{"compound": "cubic HfMoCo4", "space_group": "#216", "system": "on the lattice of TiMoCo4", "method": "PBEsol", "calculated band gap [eV]": 0.00}
{"compound": "orthorhombic Ba2BiTaO6", "space_group": "#25", "system": "+3% biaxial strain in the (100) plane", "expt.": "Ba2BiTaO6 (R-3): band gap 3.2 eV (film, 40 nm, optical absorption)", "method": "vdW-DF2", "calculated band gap [eV]": 1.96}
{"compound": "thortveitite-type yttrium disilicate", "system": "+2.25% shear strain between [010] and [100]", "method": "PBEsol0", "calculated band gap [eV]": 7.14}
{"compound": "monoclinic ordered In0.5Ga0.25Al0.25P", "space_group": "#8", "expt.": "In0.5Ga0.25Al0.25P (alloy, F-43m): band gap 2.25 eV (disordered alloy, at direct-indirect crossover composition)", "method": "PBE", "calculated band gap [eV]": 1.10}
{"compound": "orthorhombic zinc orthostannate", "space_group": "#55", "method": "HSE06@PBE", "calculated band gap [eV]": 2.74}
{"compound": "Na3PaF8", "space_group": "I4/mmm", "system": "-1.2% uniaxial strain along [001]", "method": "PBEsol", "calculated band gap [eV]": 4.47}
{"compound": "tetragonal BiAlO3", "space_group": "#99", "method": "GW (G0W0 from PBE)", "calculated band gap [eV]": 2.83}
{"compound": "rhombohedral W2MoN3", "space_group": "#155", "system": "R32 order with 42% unlike pairs", "method": "PBEsol", "calculated band gap [eV]": 0.00}
{"compound": "tetragonal ordered InP0.5As0.5", "space_group": "#122", "system": "+1.5% uniaxial strain along [001]", "method": "HSE06", "calculated band gap [eV]": 0.60}
{"compound": "AlB3N2P2", "space_group": "Amm2", "method": "GFN1-xTB (tight binding)", "remark": "doubtful: it relaxed to a cell whose proportions differ from the given one's by over 8%", "calculated band gap [eV]": 0.57}
{"compound": "AuMg4As3", "space_group": "P-6m2", "method": "LDA", "calculated band gap [eV]": 0.00}
{"compound": "trigonal hafnium ditelluride", "space_group": "#164", "method": "HSE03", "calculated band gap [eV]": 0.00}
{"compound": "cubic ThY", "space_group": "#221", "method": "PBEsol", "calculated band gap [eV]": 0.00}
{"compound": "monoclinic Mg6SnZnSe8", "space_group": "#12", "system": "-3% biaxial strain in the (001) plane, other dimensions held", "method": "HSE06@PBE", "calculated band gap [eV]": 0.71}
{"compound": "8H-silicon carbide", "system": "+1.6% biaxial strain in the (0001) plane, other dimensions held", "expt.": "unstrained SiC (8H, P63mc): band gap 2.86 eV (indirect, exciton gap)", "method": "HSE06@PBE", "calculated band gap [eV]": 2.63}
{"compound": "w-boron nitride", "expt.": "BN (phase not stated): band gap 6.0 eV", "method": "PBE0@PBE", "calculated band gap [eV]": 7.24}
{"compound": "orthorhombic ordered In0.5Ga0.5P0.5Sb0.5", "space_group": "#25", "system": "+2.4% biaxial strain in the (100) plane", "method": "WC", "calculated band gap [eV]": 0.00}
{"compound": "orthorhombic GaB3N2As2", "space_group": "#25", "method": "HSE06@PBE", "calculated band gap [eV]": 0.78}
{"compound": "2H-SnS2", "space_group": "P-3m1", "expt.": "band gap 2.31 eV", "method": "GW (G0W0 from PBE)", "calculated band gap [eV]": 2.05}
{"compound": "BaSrTi2O6", "space_group": "Amm2", "system": "+1% biaxial strain in the (001) plane", "expt.": "Ba0.5Sr0.5TiO3 (alloy, Pm-3m): optical gap 3.05 eV (film, spin-coated at 5500 rpm on Si, annealed at 850 C, Tauc plot from reflectance)", "method": "HSE06", "calculated band gap [eV]": 3.47}
{"compound": "trigonal Al3AsSb2", "space_group": "#156", "system": "-3% biaxial strain in the (11-20) plane", "method": "PBEsol", "calculated band gap [eV]": 0.19}
{"compound": "orthorhombic Hf2TiNbN4", "space_group": "#47", "system": "+2% biaxial strain in the (100) plane, other dimensions held", "method": "PBEsol", "calculated band gap [eV]": 0.00}
{"compound": "TlI", "space_group": "Fm-3m", "expt.": "TlI (Cmcm): band gap 2.8 eV", "method": "rSCAN", "calculated band gap [eV]": 2.25}
{"compound": "monoclinic GeSiN2O", "space_group": "#8", "method": "HSE06", "calculated band gap [eV]": 4.88}
{"compound": "trigonal ordered Hg0.5Mg0.5S", "space_group": "#156", "method": "PBEsol", "calculated band gap [eV]": 0.74}
{"compound": "orthorhombic calcium titanate", "space_group": "#62", "expt.": "band gap 3.46 eV (orthorhombic perovskite)", "method": "LDA", "calculated band gap [eV]": 2.31}
{"compound": "wolframite-type magnesium tungstate", "system": "+0.8% biaxial strain in the (100) plane", "expt.": "unstrained MgWO4 (P2/c): band gap 4.95 eV (77 K, excitation threshold of thermally stimulated luminescence)", "method": "PBE0@PBE", "calculated band gap [eV]": 5.82}
{"compound": "ZrTiO4", "space_group": "P-4m2", "expt.": "ZrTiO4 (alloy, Pbcn): band gap 3.65 eV (diffuse reflectance at room temperature)", "method": "HSEsol", "calculated band gap [eV]": 3.85}
{"compound": "trigonal Ta2VMoC2", "space_group": "#156", "method": "SCAN", "calculated band gap [eV]": 0.00}
{"compound": "InGaS2", "space_group": "P-6m2", "method": "PBE+D3(BJ)", "calculated band gap [eV]": 1.03}
{"compound": "CsCl-type lithium fluoride", "expt.": "LiF (Fm-3m): band gap 13.7 eV (single crystal, optical absorption)", "method": "LDA", "calculated band gap [eV]": 8.06}
{"compound": "Zn2HfGeO6", "space_group": "R3", "method": "HSE06@PBE", "calculated band gap [eV]": 4.98}